r2SCAN run on ordered AlP0.6As0.4 [I-4m2] finished: lattice constant a = 3.932 Å, lattice constant c = 27.76 Å, density = 2.923 g/cm³, mean distance to the nearest neighbour = 2.401 Å, shortest distance from Al to its first shell of neighbours = 2.384 Å, longest distance from Al to its first shell of neighbours = 2.440 Å
r2SCAN run on Cu2GaO4Sc [P-3m1] (remark: without LO-TO splitting) finished: top optical phonon = 753 cm⁻¹
PBE run on ClCuGaP [I2_12_12_1], (001) plane strained biaxially by -0.5% finished: longest distance from P to its first shell of neighbours = 2.302 Å, strain normal to the (001) plane = 0.258 %
PBE run on Nb [Im-3m] finished: volume = 18.0 Å³ per atom [experimental value: volume = 18.56 Å³/atom (diffraction)]
mBJ run on CdMg2O5Zn2 [R3m], +3% [0001] uniaxial strain finished: hole mass (harmonic mean over directions) = 1.407 m_e
r2SCAN run on Al2As3Ga4P3 [P3m1], +1% [11-20] uniaxial strain, lateral dimensions fixed finished: mean electron mass = 0.14 electron masses
r2SCAN run on Sc4YInN6 [Pm] (remark: doubtful: it includes the strain energy of another functional's geometry) finished: energy of formation = -1.73 eV per atom
PBEsol run on CeIr5 [P6/mmm] finished: volume = 17.1 Å³ per atom [experimental value: volume = 17.43 Å³/atom (diffraction)]